DFT results

PET-OMAD-S (machine-learned potential) predicts that Ti<sub>2</sub>GaC MAX phase [P6<sub>3</sub>/mmc] (uniaxial strain ∥ [0001]: +1.2%) has an E<sub>strained</sub> − E<sub>unstrained</sub> of 1.343 meV per atom and a uniaxial normal stress (compression negative) of 2.663 GPa.
PBEsol predicts that Ag2 Al2 S2 Se1 Te1 [P1] (P1 ordering, 50% unlike pairs) has an atomic volume of 23.3 Å^3/atom.
Experimentally, Zn3N2 (Ia-3) has a formation enthalpy of -5.4 kcal/mol, or -0.0468 eV/atom (298.15 K). PET-OMAD-S (machine-learned potential) predicts that Zn3N2 [P-3m1] has a heat of formation of 0.18 eV/atom.
r2SCAN predicts that Ir2 Ni1 [P-3m1] (+1.5% equibiaxial strain in (11-20)) has a DOS within ~0.2 eV of E<sub>F</sub> of 1.226 states/eV per atom, a Fermi velocity averaged over the Fermi surface of 4.117 10⁵ m/s, an E<sub>strained</sub> − E<sub>unstrained</sub> of 11.78 meV per atom and a direction-averaged in-plane stress σ<sub>ip</sub> (positive for tension) of 9.220 GPa.
r2SCAN gives C1 Ge13 Si2 [P3m1] (+1% equibiaxial strain in (0001)) a cell parameter a of 3.939 Å, a lattice parameter c of 25.57 Å, a mass density of 4.894 g cm⁻³, a mean distance to the closest neighbouring atom of 2.366 Å, a shortest C–neighbor distance in the first coordination shell of 2.012 Å and a first-shell C bond distance (max.) of 2.012 Å.
When C2H4O2SSe (Pc) at ambient pressure is measured, the volume is 11.87 Å³/atom (173 K, diffraction). HSE06+D3(BJ) predicts that C2H4O2SSe [Pc] (at 6 GPa) has an atomic volume of 9.4 Å^3/atom.
r2SCAN predicts that Ge3Si2C [Cm] (+2% biaxial strain in the (001) plane, other dimensions held) has a DOS within ~0.2 eV of E<sub>F</sub> of 0.057 states/eV per atom, an E<sub>strained</sub> − E<sub>unstrained</sub> of 10.38 meV per atom and a direction-averaged in-plane stress σ<sub>ip</sub> (positive for tension) of 4.631 GPa.
r2SCAN gives orthorhombic Cu<sub>2</sub>GeSe<sub>3</sub> [Imm2] (uniaxial strain ∥ [010]: +1.5%) a DOS within ~0.2 eV of E<sub>F</sub> of 0.126 states/eV per atom, an E<sub>strained</sub> − E<sub>unstrained</sub> of 1.230 meV per atom and a uniaxial normal stress (compression negative) of 1.293 GPa.
PET-MAD-S 1.6 (machine-learned potential) gives C2 Ta3 Zr1 [C2/m] a heat of formation of -0.69 eV/atom.
LDA predicts that ordered MoS<sub>0.5</sub>Se<sub>1.5</sub> [P3m1] has a heat of formation of -0.82 eV/atom.
PBEsol predicts that Al1 Cu1 Ga1 Li1 Se4 [Ama2] has a mass density of 4.547 g cm⁻³, a mean distance to the closest neighbouring atom of 2.408 Å, a cell parameter a of 7.819 Å, a unit-cell edge length b of 7.812 Å and a lattice parameter c of 11.55 Å.
r2SCAN predicts that Al3 As1 In1 P3 [P3m1] has an arithmetic mean of the Voigt and Reuss shear moduli of 43.94 GPa, a Hill-averaged Young's modulus of 111.6 GPa, a stiffness matrix element C11 of 144.5 GPa, a stiffness matrix element C12 of 55.05 GPa and a stiffness matrix element C13 of 39.52 GPa.
PET-OMat-S (machine-learned potential) predicts that Co1 Ni3 S4 [P-43m] has an arithmetic mean of the Voigt and Reuss shear moduli of 18.42 GPa, a Hill-averaged Young's modulus of 48.20 GPa, a stiffness matrix element C11 of 78.95 GPa, a stiffness matrix element C12 of 23.51 GPa, a stiffness matrix element C44 of 13.93 GPa and a Poisson's ratio (Hill) of 0.309.
LDA (VWN) predicts that Al1 C2 Mo3 [P6<sub>3</sub>/mmc] (at the lattice parameters of Mo<sub>3</sub>GaC<sub>2</sub>) has a computed band gap of 0.00 eV.
HISS predicts that C4 Co1 Mg1 N4 Se4 [I-4] has a computed band gap of 4.20 eV.
r2SCAN predicts that Ba1 F1 In1 Te2 [P4/mmm] has a heat of formation of -1.64 eV/atom.